Simulation summary

BLYP predicts that Cd1 Ge2 Na2 Se6 (space group Cc) (remark: it relaxed far from the starting structure) has a lattice constant a of 8.151 Å, a lattice constant b of 13.786 Å, a lattice constant c of 12.979 Å and a cell angle β of 101.50 degrees.

HSEsol gives Cr1 O4 Pb1 (space group P21/c) an elastic constant C33 of 61.0 GPa, an elastic constant C44 of 27.7 GPa and an elastic constant C66 of 18.1 GPa.

DFT (LDA) gives Ba1 O1 S1 Zn1 (space group Cmcm) a formation energy of -2.01 eV/atom.

HSEsol gives orthorhombic CaBr2 a theoretical band gap of 5.84 eV.

DFT-r2SCAN predicts that LiNbO3-type LiTaO3 has a lattice constant a of 5.141 Å. In the lab, it shows a = 5.154, c = 13.781 Å (single crystal, 298 K, congruent composition).

r2SCAN+D3 predicts that Ag5 Cs1 Te3 (space group P42/mnm) has a theoretical least direct gap of 0.21 eV.

MS2 gives Al3 Li1 N4 Sr1 (space group P-1) a formation energy of -1.25 eV/atom.

PBEsol-1/2 predicts that rock-salt SnTe (space group Fm-3m) (on the r2SCAN+rVV10 structure) has a theoretical band gap of 0.97 eV. When it is measured, the band gap is 0.3 eV (rock-salt, 0 K, direct).

r2SCAN+D4 gives wurtzite GaN a volume of 11.3 Å³/atom. When it is measured, the volume is 11.52 Å³/atom (diffraction).

PBE+D3 predicts that h-HoMnO3 has an isotropic shear modulus of 73.3 GPa, an isotropic Young's modulus of 191 GPa, an isotropic Poisson's ratio of 0.304, an elastic constant C11 of 220 GPa, an elastic constant C12 of 108 GPa and an elastic constant C13 of 127 GPa.

SCAN predicts that benitoite (BaTiSi3O9) has a formation energy of -3.23 eV/atom.

OFR2 gives beta-MnS a lattice constant a of 5.425 Å. When MnS (F-43m) is measured, a = 5.6 Å (zincblende, 298 K, red form).

DFT-r2SCAN gives La5 Si3 (space group I4/mcm) a spin moment of La of 0.35 μB.

PBE0 gives Ti2SnC MAX phase a lattice constant a of 3.136 Å and a lattice constant c of 13.760 Å. Measurements on Ti2SnC (P63/mmc) find a = 3.16, c = 13.67 Å (MAX phase).

RPBE gives Cd1 Cs1 Se3 Sm1 (space group Cmcm) a lattice constant a of 4.434 Å, a lattice constant b of 16.930 Å and a lattice constant c of 11.553 Å. As measured, it has a = 4.3, b = 15.779, c = 11.201 Å (153 K, diffraction, on the paper's own axes).

DFT-r2SCAN predicts that corundum (Al2O3) (remark: of the electrons alone, at long wavelengths) has a refractive index of 1.75 and a birefringence of 0.00877. In the lab, it shows a refractive index of 1.768 (corundum, at 589.3 nm, birefringent) and a size of the birefringence of 0.0082 (corundum, at 589 nm).

r2SCANh gives Cr2GeC MAX phase (space group P63/mmc) a formation energy of 0.01 eV/atom.

DFT-PBE predicts that Ba2 Cu4 O8 Y1 (space group Cmmm) has an isotropic shear modulus of 38.1 GPa, an isotropic Young's modulus of 102 GPa, an isotropic Poisson's ratio of 0.334, an elastic constant C11 of 243 GPa, an elastic constant C12 of 72.3 GPa and an elastic constant C13 of 102 GPa.

CAM-B3LYP gives S4 Ta1 Tl3 (space group I-43m) (structure relaxed with r2SCAN+rVV10) a theoretical band gap of 5.81 eV. As measured, it has a band gap of 2.7 eV (optical absorption edge).

HSE06+D3 predicts that CaGeO3 perovskite (space group Pnma) has a bulk modulus of 213 GPa. Experiment gives it a bulk modulus of 194 GPa (orthorhombic perovskite, single crystal, high-pressure single-crystal X-ray diffraction).

DFT-HSE06 gives alpha-Cr2O3 (remark: the highest of several in any direction) a LO phonon at Γ of 754 cm⁻¹.

BLYP gives Eu2 O12 W3 (space group C2/c) a volume of 15.3 Å³/atom. Experimentally, it has a volume of 13.89 Å³/atom (diffraction).

vdW-DF-cx gives As1 Se3 Tl3 (space group R3m) an elastic constant C33 of 36.8 GPa, an elastic constant C44 of 8.7 GPa and an elastic constant C66 of 8.4 GPa. Experiment gives it a C33 of 37.2 GPa (acoustic velocity) and a C44 of 8.15 GPa (acoustic velocity).

RPA gives scheelite-type BaMoO4 (using the r²SCAN-relaxed structure) a bulk modulus of 65 GPa. In the lab, it shows a bulk modulus of 56 GPa (scheelite, high-pressure synchrotron powder X-ray diffraction).